Simulation summary

## wurtzite SiGe [P63mc]
GGA-PBE results
calculated smallest valence-to-conduction band gap at the same k-point: 0.393 eV

## Al4PAs3 [Pmm2], +2% biaxial strain in the (001) plane
HSE06@PBE results
calculated smallest valence-to-conduction band gap at the same k-point: 1.894 eV

## ScCu2InO4 [C2/m]
LDA results
calculated smallest valence-to-conduction band gap at the same k-point: 1.194 eV

## wurtzite InN [P63mc]
r2SCAN0 results
calculated smallest valence-to-conduction band gap at the same k-point: 1.590 eV
experimental value: band gap = 0.7 eV (photoluminescence)

## Ga2InN3 [I4/mmm]
GGA-PBE results
calculated smallest valence-to-conduction band gap at the same k-point: 1.220 eV

## YSeH [P-6m2], -1.2% uniaxial strain along [11-20]
HSE06@PBE results
calculated smallest valence-to-conduction band gap at the same k-point: 2.779 eV

## ScGa2AlO6 [R3]
HSE results
calculated smallest valence-to-conduction band gap at the same k-point: 6.013 eV

## ZrNb2Si3O12 [P1]
HSE03 results
calculated smallest valence-to-conduction band gap at the same k-point: 1.742 eV

## GeBi2Te4 [R3m]
r2SCAN+rVV10 results
calculated smallest valence-to-conduction band gap at the same k-point: 0.491 eV
experimental value: GeBi2Te4 (alloy, R-3m): band gap = 0.18 eV (10 K, photon-energy-dependent ARPES)

## AlYO3 [P3m1]
HSEsol results
calculated smallest valence-to-conduction band gap at the same k-point: 4.897 eV

## W2MoO9 [Cmmm], +2% biaxial strain in the (001) plane
rSCAN results
calculated smallest valence-to-conduction band gap at the same k-point: 1.165 eV

## zinc-blende CdS [F-43m], at 4 GPa
r²SCAN results
calculated smallest valence-to-conduction band gap at the same k-point: 1.561 eV
experimental value: CdS (zincblende, F-43m) at ambient pressure: band gap = 2.4 eV (300 K, direct)

## rock-salt MgS [Fm-3m]
HSE06@PBE results
calculated smallest valence-to-conduction band gap at the same k-point: 4.966 eV

## KAgBr2 [P-3m1], +1.5% biaxial strain in the (0001) plane, other dimensions held
GGA-PBE results
calculated smallest valence-to-conduction band gap at the same k-point: 2.328 eV

## InGa3O6 [Cm]
GGA-PBEsol results
calculated smallest valence-to-conduction band gap at the same k-point: 1.874 eV
experimental value: In0.5Ga1.5O3 (alloy, monoclinic beta-Ga2O3 type (dominant), C2/m): band gap = 4.55 eV (film)

## SiO2 [R32]
GGA-PBE results
calculated smallest valence-to-conduction band gap at the same k-point: 5.569 eV
experimental value: SiO2 (P42/mnm): optical gap = 8.75 eV (single crystal, 290 K, optical absorption threshold)